Simulation summary

* Zn2LaBaSr8 in I4/mmm: DFT-LDA (remark: doubtful: it includes the strain energy of another functional's geometry) formation energy per atom 0.1 eV/atom
* ZrNbC in P3m1: DFT (PBEsol) formation energy per atom -0.6 eV/atom
* pyrite-type magnesium peroxide: r2SCAN meta-GGA unit-cell parameter a 4.834 Å, density ρ 3.310 g/cc, mean nearest-neighbor separation 1.685 Å [experiment: density = 3.3 g/cm³; MgO2 (Pa-3): a = 4.839 Å (nanostructure, powder XRD matched to a JCPDF card)]
* YNi3Cu2 in P6/mmm: DFT (PBEsol) (remark: without LO-TO splitting) top zone-centre optical mode 319 cm^-1